Calculated properties

PET-OMat-S (machine-learned potential) gives K2O6WZr (P4/mmm) a lowest optical phonon at the zone centre (negative if imaginary) of -111.8 cm⁻¹.

When NbN (P-6m2) is measured, the volume is 10.44 Å³/atom (diffraction). PBE gives WC-type niobium mononitride a volume of 11.0 Å³ per atom.

PBEsol predicts that Hf2N5Zr3 (C2/m) (-1.2% biaxial strain in the (010) plane) has a lattice constant a of 10.49 Å, a lattice constant b of 3.231 Å, a lattice constant c of 7.757 Å, a density of 10.17 g/cm³, a mean distance to the nearest neighbour of 2.221 Å and a shortest distance from Hf to its first shell of neighbours of 2.190 Å.

MACE-MPA-0 (machine-learned potential) predicts that monoclinic ZrO2 (P21/c) (+0.8% biaxial strain in the (010) plane) has an energy relative to the unstrained cell of 1.330 meV/atom and a mean in-plane stress, positive in tension of 2.207 GPa.

LDA (VWN) predicts that HfS2 (hafnium disulphide) (P-3m1) (on the lattice of HfSe2) has an electron effective mass of 0.71 electron masses.

PW91 predicts that a sheet of GeSb2S4 (remark: doubtful) has an electron affinity of 5.01 eV.

r2SCAN+SOC predicts that Ge3Si3TaW2 (Cm) (remark: doubtful: it includes the strain energy of another functional's geometry) has a formation energy of -0.11 eV per atom.

WC predicts that S2Se2TaW (P-6m2) has a density of states within about 0.2 eV of the Fermi level of 0.456 states/eV per atom.

LDA gives Ca3GeS (Pnma) a hole mass (harmonic mean over directions) of 0.768 m_e and an energy relative to the Imma structure of -67.89 meV/atom.

PBE+D3(BJ) gives Al4NPAs2 (Pmm2) a formation energy of 0.07 eV per atom.

LDA gives WMoN2 (P3m1) (+0.75% biaxial strain in the (0001) plane) a volume of 9.9 Å³ per atom.

Experimentally, Co0.5Ni0.5 (alloy, Fm-3m) has a saturation moment per atom of 1.14 μB. BLYP gives CoNi (R-3m) a magnetic moment of 1.12 μB per atom.

PBE predicts that CoFe2Pt (Pmmm) has a density of 11.88 g/cm³, a mean distance to the nearest neighbour of 2.543 Å, a lattice constant a of 2.739 Å, a lattice constant b of 3.432 Å, a lattice constant c of 5.440 Å and a mean distance from the Co site to its 12 nearest neighbours of 2.594 Å.

MS2 gives CuNi5Sn6 (P-3m1) a volume of 16.8 Å³ per atom.

LDA predicts that AlN4Sc3 (Pm) (+1% uniaxial strain along [100]) has a calculated smallest direct gap of 1.669 eV.

PBEsol predicts that SeSn2Te (R-3m) has a volume of 28.5 Å³ per atom.

In experiments on C (Fd-3m), the shear modulus is 536 GPa (diamond, isotropic-solid value), the Young's modulus is 1141 GPa (diamond, natural diamond), the C11 is 1076 GPa (diamond, single crystal, 293 K, ultrasonic), the C12 is 125 GPa (diamond, single crystal, 298 K, adiabatic), the C44 is 566 GPa (diamond, single crystal, 298 K) and the Poisson's ratio is 0.07 (diamond, CVD). CHGNet 0.3.0 (machine-learned potential) gives diamond (carbon) a shear modulus (Hill average) of 245.5 GPa, a Young's modulus (Hill average) of 585.8 GPa, an elastic constant C11 of 554.4 GPa, an elastic constant C12 of 199.4 GPa, an elastic constant C44 of 305.2 GPa and a Poisson's ratio (Hill average) of 0.193.

PET-MAD-S 1.6 (machine-learned potential) predicts that CNRuTi (Cm) (remark: without LO-TO splitting) has a highest zone-center phonon of 769 cm⁻¹.

PBEsol gives CdSn4S5 (I4/mmm) a volume of 23.1 Å³ per atom.

rev-vdW-DF2 gives MoS2Te2Ti (P-6m2) (+0.5% biaxial strain in the (0001) plane) a density of states within about 0.2 eV of the Fermi level of 0.691 states/eV per atom, an energy relative to the unstrained cell of 0.321 meV/atom and a mean in-plane stress, positive in tension of 0.598 GPa.

r2SCAN gives an atomically thin sheet of S4SeTa2Te3W2 (remark: doubtful) a work function of 5.67 eV.

PBE+D3(BJ) predicts that S2Se6TaW3 (Pm) (+0.75% uniaxial strain along [001]) has a density of states within about 0.4 eV of the Fermi level of 0.254 states/eV per atom, an energy relative to the unstrained cell of 0.162 meV/atom and a uniaxial stress, positive in tension of 0.517 GPa.

PBEsol predicts that SnMoO5 (Amm2) (at 10 GPa) has a lattice constant a of 3.746 Å, a lattice constant b of 3.727 Å, a lattice constant c of 13.22 Å, a density of 5.301 g/cm³, a mean distance to the nearest neighbour of 1.867 Å and a shortest distance from Sn to its first shell of neighbours of 1.911 Å.

PBE+U predicts that LiNdNi6O8 (Pmm2) has a lattice constant a of 5.664 Å, a lattice constant b of 5.671 Å and a lattice constant c of 5.688 Å.

PET-MAD-S 1.6 (machine-learned potential) predicts that Hf2O8SnZr (I-42m) has a volume of 11.3 Å³ per atom.

rev-vdW-DF2 gives CuO2Sn (P4mm) a mean Fermi velocity of 3.659 10⁵ m/s.

When MgO4Rh2 (Fd-3m) is measured, the volume is 11.08 Å³/atom (diffraction). r2SCAN predicts that spinel MgO4Rh2 has a volume of 11.2 Å³ per atom.

PBE gives LaSc2SbO6 (R32) a lattice constant a of 5.757 Å, a lattice constant c of 13.97 Å, a density of 5.550 g/cm³ and a mean distance to the nearest neighbour of 2.143 Å.

SevenNet-l3i5+D3(BJ) (machine-learned potential) gives AlGa2LuO6 (Cm) (remark: doubtful: it relaxed to a cell whose proportions differ from the given one's by over 8%) a shear modulus (Hill average) of 69.30 GPa, a Young's modulus (Hill average) of 178.5 GPa, a Poisson's ratio (Hill average) of 0.288, a longitudinal speed of sound in a polycrystal of 6.137 km/s, a transverse speed of sound in a polycrystal of 3.347 km/s and an elastic Debye temperature of 489.0 K.

rev-vdW-DF2 gives PbSe2Zn (Cm) an electron effective mass of 0.15 electron masses.

rev-vdW-DF2 predicts that Bi2GeSb2Te7 (P3m1) (+1.5% biaxial strain in the (0001) plane) (remark: doubtful: the gap is so narrow that the bands may be inverted) has a hole mass (harmonic mean over directions) of 0.069 m_e.

PBEsol predicts that AlLiP3Ta (Ama2) (+1.5% shear strain between [001] and [010]) has a density of states within about 0.4 eV of the Fermi level of 0.294 states/eV per atom, an energy relative to the unstrained cell of 0.172 meV/atom and a shear stress of 0.204 GPa.